DFT results

compound  space group  case  functional  remark  result  experiment
MoO3  Ama2  -  r2SCAN+U, at 0 K, by one route  -  spontaneous polarisation 60.9 μC/cm²  -
HfZrRuPtSb2  Pmm2  -  DFT-r2SCAN  -  magnetization M 0.00 μB/atom  -
ZnBe4Se5  I-4m2  temperature: 300, grain: 20, mass of: Zn, mass: 9.0  Boltzmann equation in r2SCAN, with Zn's mass set to 9  -  coherence fraction κC/(κP + κC) at room temperature from r2SCAN BTE calculations with one element's mass modified 0.51 %; four-phonon contribution to the total scattering rate of heat-carrying phonons at room temperature with one element's mass modified (BTE, r2SCAN) 7.7 %; mean free path Λ50 at which the normalized cumulative κ_lat reaches 0.5 (r²SCAN BTE, one element's mass modified, T = 300 K) 119.0 nm; κL along a at room temperature (BTE, r2SCAN, one element's mass modified) 62.95 W/m·K; b-axis lattice thermal conductivity at room temperature (BTE, r2SCAN) with the atomic mass of one element changed 62.95 W/m·K; c-axis lattice thermal conductivity at room temperature from the Boltzmann transport equation in r2SCAN with the atomic mass of one element altered 36.65 W/m·K  -
ScNbO4  P2_12_12  -  DFT-r2SCAN  -  bulk modulus K 189 GPa  -
K7Mg6CdH8F13  P-4m2  carriers: holes  HSE06 with spin-orbit coupling where it matters, averaged at 300 K, over all directions  -  direction-averaged hole mass from HSE06 0.35 m_e  -
InSi2P  Pca21  -  r2SCAN+rVV10  -  lowest optical phonon frequency ω_opt(Γ) 56 1/cm; maximum phonon frequency ω_max at Γ (with NAC) 500 1/cm; inverse effective dielectric constant (1/ε∞ − 1/ε_0) 0.0105  -
Sr7LaO8  Fm-3m  -  r2SCAN+rVV10  -  theoretical bandgap 0.00 eV  -
NiIrO4  Cmmm  -  r2SCAN+DMFT at 600 K, paramagnetic, with an assumed rate for phonons  with mostly assumed scattering  DMFT resistivity at 600 K 218 μΩ-cm  -
AlMoF6  R-3  -  r2SCAN+U+rVV10  the magnetic order is undecided  largest local moment 1.77 μ_B; magnetization 0.37 T; lowest energy among non-FM spin configurations, referenced to FM 0.0 meV per magnetic atom  -
Ca2B5C7  Pmm2  -  DFT-r2SCAN  -  cell volume per atom 11.6 Å³/atom  -
rutile-type CaBr2  -  -  DFT-HSE06  -  cell volume per atom 34.2 Å³/atom  CaBr2 (Pnnm): volume = 32.74 Å³/atom (diffraction)
Pa3Ge2  P4/mbm  -  DFT-r2SCAN  -  formation energy per atom -0.46 eV per atom  -
Tl2Sc2Te3Se  R-3m  gap: G0W0, wavelength: 365, period: 100, width: 30, height: 150  Meep, on r2SCAN with the gap of G₀W₀@r2SCAN  -  wire-grid PER at 365 nm 24.0 dB; transmission of the wire grid at 365 nm 66 %  -
TaV2Te6  C2/m  -  r2SCAN+rVV10  -  formation energy per atom -0.45 eV per atom  -
Y2NbC2  P-3m1  -  vdW-DF3-opt2  -  crystal density 5.83 g cm⁻³; E_hull (compound itself excluded from the hull) -8 meV/atom; density of states at the Fermi level 0.62 per eV per atom  -
HfVO3  Pnma  -  r2SCAN+U  -  crystal density 8.28 g cm⁻³; E_hull (compound itself excluded from the hull) 115 meV/atom  -
zinc-blende AlP  F-43m  gap: G0W0  r2SCAN with the gap of G₀W₀@r2SCAN, with independent particles  -  maximum principal long-wavelength index of refraction 2.63; single-oscillator energy E0 6.2 eV  -
AgCdZnAlTe4  I-4  carriers: electrons  full matrix elements in PBEsol, on HSE06's bands  -  μn computed using full matrix elements 1100 cm²/(V s)  -
PbSn2GeTe4  Cm  temperature: 600, bands: hse06, carriers: holes, doping: 19  phonons at Γ and the response to a field (r2SCAN+rVV10)  -  AMSET input static dielectric constant ε0 166.6; effective polar phonon energy 16 meV  -
Zr2VCo  Pnma  -  DFT-r2SCAN  -  shear modulus 27 GPa; Young's modulus E 74 GPa  -
Ca2FeMo3O12  I4_1/a  transition: Néel  r2SCAN+U fit to orders, Monte Carlo  -  T_N from exchange constants fitted to spin-configuration energies 3.0 K  -
Mg2Ti3O8  P-1  -  PBE0  -  lowest optical phonon frequency ω_opt(Γ) 101 1/cm; maximum phonon frequency ω_max at Γ (with NAC) 842 1/cm  -
NbBe2C2  P-3m1  -  DFT-PBEsol  -  magnetization M 0.00 μB/atom  -
Be18Al3CrO24  P-31m  -  r2SCAN+U  -  cell volume per atom 7.4 Å³/atom  -